{"compound": "normal spinel MgAl2O4", "method": "BLYP", "calculated widest gap in the density of states around E_F [eV]": 5.695, "calculated highest occupied to lowest unoccupied eigenvalue gap [eV]": 5.695}
{"compound": "chalcopyrite CdSiAs2", "space_group": "I-42d, #122", "system": "Te dopant on a Cd site, on 1 of 8 sublattice sites", "method": "HSE06 hybrid DFT", "calculated widest gap in the density of states around E_F [eV]": 0.761, "calculated highest occupied to lowest unoccupied eigenvalue gap [eV]": 0.761, "experiment": "undoped CdSiAs2 (chalcopyrite, I-42d): band gap = 1.55 eV (298 K, direct)"}
{"compound": "ordered Hg0.375Zn0.625S", "space_group": "Pm, #6", "method": "HSE06 hybrid DFT", "calculated widest gap in the density of states around E_F [eV]": 1.811, "calculated highest occupied to lowest unoccupied eigenvalue gap [eV]": 1.811}
{"compound": "ZrSi2O6", "space_group": "C2/c, #15", "system": "S dopant on an O site (site 3 of 3), on 1 of 24 sublattice sites", "method": "DD-RSH-CAM", "calculated widest gap in the density of states around E_F [eV]": 7.169, "calculated highest occupied to lowest unoccupied eigenvalue gap [eV]": 7.169}
{"compound": "Sn3GeS3Se5", "space_group": "Pm, #6", "system": "Te dopant on a Se site (site 1 of 5), on 1 of 10 sublattice sites", "method": "HSE06+D3(BJ)", "calculated widest gap in the density of states around E_F [eV]": 0.655, "calculated highest occupied to lowest unoccupied eigenvalue gap [eV]": 0.655}
{"compound": "Cd3ZnSe2Te2", "space_group": "Amm2, #38", "method": "DD-r2SCANH", "calculated widest gap in the density of states around E_F [eV]": 1.614, "calculated highest occupied to lowest unoccupied eigenvalue gap [eV]": 1.614}
{"compound": "baddeleyite TiO2", "method": "TASK", "calculated widest gap in the density of states around E_F [eV]": 3.047, "calculated highest occupied to lowest unoccupied eigenvalue gap [eV]": 3.047, "experiment": "TiO2 (phase not stated): band gap = 3.2 eV (bulk)"}
{"compound": "wolframite-type GaTaO4", "system": "Sr dopant on a Ta site, on 1 of 4 sublattice sites", "method": "HSE06 hybrid DFT", "calculated widest gap in the density of states around E_F [eV]": 3.091, "calculated highest occupied to lowest unoccupied eigenvalue gap [eV]": 1.344, "total spin magnetic moment of the cell [μB]": 3, "highest spin moment of any atom [μB]": 0.580, "experiment": "undoped GaTaO4 (P2/c): band gap = 4.61 eV (powder, diffuse reflectance)"}
{"compound": "K2NaInP2", "space_group": "C2/c, #15", "system": "neutral missing K atom, supercell size: 24 atoms", "method": "DFT (PBEsol)", "remark": "doubtful: the moment doesn't fit the electron count, so bands are partly filled on this k-mesh", "calculated widest gap in the density of states around E_F [eV]": 1.178, "calculated highest occupied to lowest unoccupied eigenvalue gap [eV]": 0.000}
{"compound": "tetragonal SrMoO4", "system": "Al dopant on a Mo site, on 1 of 4 sublattice sites", "method": "revTPSS", "calculated widest gap in the density of states around E_F [eV]": 2.622, "calculated highest occupied to lowest unoccupied eigenvalue gap [eV]": 0.387}
{"compound": "In2GaAl3N6", "space_group": "Pm, #6", "method": "HSE06 hybrid DFT", "calculated widest gap in the density of states around E_F [eV]": 2.572, "calculated highest occupied to lowest unoccupied eigenvalue gap [eV]": 2.572}
{"compound": "Cd5ZnS4Se2", "space_group": "Pmm2, #25", "system": "Hg dopant on a Cd site (next to 2 S and 2 Se), on 1 of 20 sublattice sites", "method": "HSE06 hybrid DFT", "calculated widest gap in the density of states around E_F [eV]": 1.779, "calculated highest occupied to lowest unoccupied eigenvalue gap [eV]": 1.779}